Computed values

[r2SCAN+rVV10] Hf3Te5Se [R3, #146], lattice fixed to that of Ti3Te5Se (remark: without LO-TO splitting): top optical phonon = 211 cm⁻¹
[BEEF-vdW] W3V [I4/mmm, #139]: density of states within about 0.4 eV of the Fermi level = 0.475 states/eV per atom
[r2SCAN] CaIr2SiSn [I4mm, #107]: volume = 19.0 Å³ per atom
[PBEsol] TiHfB4 [Immm, #71]: longitudinal speed of sound in a polycrystal = 8.589 km/s, transverse speed of sound in a polycrystal = 5.611 km/s, elastic Debye temperature = 876.7 K
[rVV10] Sc2GeSb2Te7 [P-3m1]: lowest optical phonon at the zone centre (negative if imaginary) = 14.68 cm⁻¹
[SevenNet-0 (machine-learned potential)] Ag3SF [R3, #146]: bulk modulus = 40 GPa
[r2SCAN+D3(BJ)] Pt2Zr2Se7Te [P3m1, #156], [1-100] axis strained by +1.5%, remaining dimensions unchanged: lowest optical phonon at the zone centre (negative if imaginary) = 17.87 cm⁻¹
[PBEsol] Zn2CdS3 [I-4m2, #119], biaxial ε∥ = +0.75%, (001) plane: volume = 21.0 Å³ per atom
[SCAN] ZrCuSn [P63mc], +0.5% biaxial strain in the (0001) plane: density of states within about 0.2 eV of the Fermi level = 0.324 states/eV per atom
[HSE06] Hg5SSe4 [I4/mmm, #139]: volume = 23.1 Å³ per atom
[LDA] Sc3InB4 [Pmmm]: volume = 12.2 Å³ per atom
[r2SCAN] GaNaSe2 [I4/mcm, #140]: mean electron mass = 0.36 electron masses
[r2SCAN] ScInS2 [P63/mmc]: volume = 22.6 Å³ per atom
[PBEsol] FrAgCu2Se2 [C2/m]: volume = 30.7 Å³ per atom
[SCAN+rVV10] SrHOBr [P63mc, #186]: mean electron mass = 0.36 electron masses
[r2SCAN] CoTeI [Pmmn, #59], pressure: 1 GPa: density of states within about 0.2 eV of the Fermi level = 0.359 states/eV per atom
[rVV10] B2Cl3I3 [Pm, #6], pressure: 4.5 GPa: volume = 25.5 Å³ per atom
[PBEsol] AgLuSe2 [P2/m, #10] (remark: without LO-TO splitting): top optical phonon = 202 cm⁻¹
[HSE06] alpha-hafnium, biaxial ε∥ = +0.5%, (10-10) plane: volume = 22.9 Å³ per atom [expt.: unstrained Hf (P63/mmc): volume 22.35 Å³/atom (diffraction)]
[BEEF-vdW] SnNa2MgSSe3 [Cm, #8] (remark: doubtful): hole mass (harmonic mean over directions) = 1.230 m_e
[r2SCAN] Ga2CuIr2CoTi2 [P-4m2, #115]: lowest optical phonon at the zone centre (negative if imaginary) = 86.12 cm⁻¹
[SevenNet-0 (machine-learned potential)] HfSc3Ta4Ga4 [I4mm], -4.5% uniaxial strain along [100], other dimensions held: lowest optical phonon at the zone centre (negative if imaginary) = 25.21 cm⁻¹
[OFR2] BiCo4In4Sb3 [P-43m, #215], -1% [110] uniaxial strain: density of states within about 0.4 eV of the Fermi level = 0.776 states/eV per atom
[r2SCAN] Cd3Mg2S3Se2 [R3m, #160], biaxial ε∥ = +1.5%, (0001) plane: lowest optical phonon at the zone centre (negative if imaginary) = 28.13 cm⁻¹